Q: What does PBE give for Co2 Ru1 Ta1 [P4/mmm] (shear strain of +1.5% between the [001] and [110] directions)?
A: The DOS within ~0.2 eV of E$_{F}$ is 1.081 states/eV per atom, the average electron speed at the Fermi level is 3.110 10⁵ m/s, the strain energy per atom is 1.557 meV per atom and the σ$_{shear}$ is 2.581 GPa.

Task: estimate the r2SCAN result for Hf1 N2 V1 [P$\bar{6}$m2] (constrained to the HfTiN$_{2}$ lattice).
Answer: DOS within ~0.2 eV of E$_{F}$ 0.618 states/eV per atom and average electron speed at the Fermi level 2.981 10⁵ m/s

Task: estimate the PBEsol result for 4H-Au [P63/mmc] (+1.5% uniaxial strain along [0001]) (remark: doubtful: the k-mesh, or the interpolation on it, may be too coarse).
Answer: DOS within ~0.2 eV of E$_{F}$ 0.294 states/eV per atom

Q: What does PBEsol give for Al1 B1 N1 P1 [Cm]?
A: The DOS within ~0.2 eV of E$_{F}$ is 0.131 states/eV per atom.

Task: estimate the r2SCAN result for ZrGa3 [I4/mmm].
Answer: DOS within ~0.2 eV of E$_{F}$ 0.253 states/eV per atom and average electron speed at the Fermi level 8.025 10⁵ m/s

Q: What does LDA give for Cr1 Mo1 N2 [P$\bar{3}$m1] ((10$\bar{1}$0)-plane biaxial strain: -3%) (remark: doubtful)?
A: The DOS within ~0.2 eV of E$_{F}$ is 0.664 states/eV per atom and the average electron speed at the Fermi level is 4.279 10⁵ m/s.

Q: What does PBE give for Ga1 Mn3 N1 [Pm$\bar{3}$m]?
A: The DOS within ~0.2 eV of E$_{F}$ is 0.706 states/eV per atom, the near-E$_{F}$ spin polarization is -29.71 % and the largest on-site spin moment is 1.033 μB.
In experiments on it, the ordered moment is 2.34 μB (cubic, for Mn, 4.2 K).

Q: What does r2SCAN+rVV10 give for a freestanding sheet of Mn1 Te1?
A: The DOS within ~0.2 eV of E$_{F}$ is 0.983 states/eV per atom, the near-E$_{F}$ spin polarization is -69.97 % and the largest on-site spin moment is 2.801 μB.

Q: What does PBEsol give for Al1 Cu6 Sn1 [Pmm2] (+3% [001] uniaxial strain, lateral dimensions fixed)?
A: The DOS within ~0.2 eV of E$_{F}$ is 0.280 states/eV per atom, the strain energy per atom is 6.291 meV per atom and the uniaxial normal stress (compression negative) is 5.252 GPa.

Q: What does r2SCAN give for BC8 Ge ((110)-plane biaxial strain: +3%, cell clamped out of plane)?
A: The DOS within ~0.2 eV of E$_{F}$ is 0.136 states/eV per atom, the strain energy per atom is 17.17 meV per atom and the mean in-plane normal stress in the tension-positive convention is 4.350 GPa.

Task: estimate the revTPSS result for Ag2 Sc1 [I4/mmm] (constrained to the ScCu$_{2}$ lattice).
Answer: DOS within ~0.2 eV of E$_{F}$ 0.321 states/eV per atom and average electron speed at the Fermi level 5.710 10⁵ m/s

Q: What does PBEsol give for Bi1 In2 P1 [R3m]?
A: The DOS within ~0.2 eV of E$_{F}$ is 0.167 states/eV per atom and the average electron speed at the Fermi level is 3.939 10⁵ m/s.

Q: What does r2SCAN give for full-Heusler MnPd$_{2}$Sb?
A: The DOS within ~0.2 eV of E$_{F}$ is 0.335 states/eV per atom, the average electron speed at the Fermi level is 6.797 10⁵ m/s, the near-E$_{F}$ spin polarization is -8.22 %, the VRH shear modulus G is 16.20 GPa, the VRH-averaged elastic modulus E is 46.66 GPa and the single-crystal elastic constant C11 is 131.6 GPa.

Task: estimate the revTPSS result for As1 Nb1 P1 Ta1 [Pmm2] ((001)-plane biaxial strain: -0.75%) (remark: doubtful).
Answer: DOS within ~0.2 eV of E$_{F}$ 0.114 states/eV per atom

Q: What does LDA give for cubic KCrF$_{3}$ (at 8 GPa)?
A: The DOS within ~0.2 eV of E$_{F}$ is 0.165 states/eV per atom, the near-E$_{F}$ spin polarization is 99.99 % and the largest on-site spin moment is 3.705 μB.
Measurements on KCrF3 (C2/m) find an ordered moment of 3.34 μB (for Cr, at 10 K, by neutron diffraction, on a polycrystal).

Q: What does LDA give for Al3 Co2 Cu1 Ru2 [P2/m] ((001)-plane biaxial strain: +3%, cell clamped out of plane)?
A: The DOS within ~0.2 eV of E$_{F}$ is 1.098 states/eV per atom.